{"formula": "Ba2NbO6Sc", "sg": "P4/mmm, No. 123", "case": "under biaxial strain of +3% in the (001) plane", "xc": "DFT (PBEsol)", "a [Å]": 4.222, "c lattice constant [Å]": 8.135, "mass per unit volume [g cm⁻³]": 5.824, "average distance from each atom to its closest neighbor [Å]": 2.196, "minimum first-shell coordination distance d_min of Nb [Å]": 1.916, "longest Nb bond length in the first coordination shell [Å]": 2.111}
{"formula": "CaMg4Nd", "sg": "R3m, No. 160", "xc": "DFT (PBEsol)", "a [Å]": 6.133, "c lattice constant [Å]": 15.02, "mass per unit volume [g cm⁻³]": 2.866, "average distance from each atom to its closest neighbor [Å]": 3.237}
{"formula": "As3Cd2Eu2", "sg": "C2/m, No. 12", "experiment": "a = 16.402, b = 4.445, c = 12.311 Å (single crystal, single-crystal X-ray diffraction, on the paper's own axes)", "xc": "PBE+U", "a [Å]": 16.50, "b-axis lattice constant [Å]": 4.490, "c lattice constant [Å]": 12.43, "β angle of the conventional unit cell [deg]": 126.5}
{"formula": "ReSe2Te2W", "sg": "P3m1, No. 156", "xc": "rev-vdW-DF2", "a [Å]": 3.463, "c lattice constant [Å]": 26.64, "mass per unit volume [g cm⁻³]": 9.403, "average distance from each atom to its closest neighbor [Å]": 2.617}
{"formula": "cubic perovskite potassium tin iodide", "sg": "Pm-3m, No. 221", "xc": "r2SCAN meta-GGA", "a [Å]": 6.197, "mass per unit volume [g cm⁻³]": 3.758, "average distance from each atom to its closest neighbor [Å]": 3.355}
{"formula": "GaAlO3", "sg": "R32", "xc": "DFT (PBEsol)", "a [Å]": 4.893, "c lattice constant [Å]": 26.48, "mass per unit volume [g cm⁻³]": 5.252, "average distance from each atom to its closest neighbor [Å]": 1.888, "minimum first-shell coordination distance d_min of O [Å]": 1.866, "longest O bond length in the first coordination shell [Å]": 2.071}
{"formula": "α-CdSO4", "sg": "Pmn21", "experiment": "a = 6.558, b = 4.698, c = 4.719 Å (diffraction, on the paper's own axes), density = 4.69 g/cm³ (rhombic)", "xc": "DFT (PBE)", "a [Å]": 6.588, "b-axis lattice constant [Å]": 4.857, "c lattice constant [Å]": 4.888, "mass per unit volume [g cm⁻³]": 4.426, "average distance from each atom to its closest neighbor [Å]": 1.622, "minimum first-shell coordination distance d_min of O [Å]": 1.479}
{"formula": "Na6Sn2Zn", "sg": "C2/m, No. 12", "case": "under biaxial strain of -2.4% in the (010) plane", "experiment": "Na6Sn2Zn (C2/m): a = 10.077, b = 5.473, c = 9.316 Å (single crystal, 293 K, single-crystal X-ray diffraction, on the paper's own axes)", "xc": "r2SCAN meta-GGA", "a [Å]": 9.761, "b-axis lattice constant [Å]": 5.492, "c lattice constant [Å]": 9.062, "mass per unit volume [g cm⁻³]": 3.042, "average distance from each atom to its closest neighbor [Å]": 2.925, "minimum first-shell coordination distance d_min of Zn [Å]": 2.543}
{"formula": "SSe7W4", "sg": "P3m1, No. 156", "case": "under biaxial strain of +2.4% in the (0001) plane", "xc": "rev-vdW-DF2", "a [Å]": 3.364, "c lattice constant [Å]": 25.75, "mass per unit volume [g cm⁻³]": 8.690, "average distance from each atom to its closest neighbor [Å]": 2.541, "minimum first-shell coordination distance d_min of Se [Å]": 2.558, "longest Se bond length in the first coordination shell [Å]": 2.566}
{"formula": "Li6Eu6As17", "sg": "I-43m", "xc": "PBE+U", "a [Å]": 11.12}
{"formula": "GeSSe", "sg": "P3m1, No. 156", "experiment": "GeSSe (α): density = 4 g/cm³", "xc": "PBE+D3(BJ)", "a [Å]": 3.512, "c lattice constant [Å]": 5.846, "mass per unit volume [g cm⁻³]": 4.883, "average distance from each atom to its closest neighbor [Å]": 2.481, "minimum first-shell coordination distance d_min of Ge [Å]": 2.454, "longest Ge bond length in the first coordination shell [Å]": 2.534}
{"formula": "wurtzite magnesium telluride", "case": "initial structure: wurtzite", "experiment": "a = 4.52, c = 7.33 Å (wurtzite), density = 3.85 g/cm³ (wurtzite)", "xc": "DFT (PBEsol)", "a [Å]": 4.562, "c lattice constant [Å]": 7.414, "mass per unit volume [g cm⁻³]": 3.775, "average distance from each atom to its closest neighbor [Å]": 2.788, "shortest Mg nearest-neighbor distance [Å]": 2.788}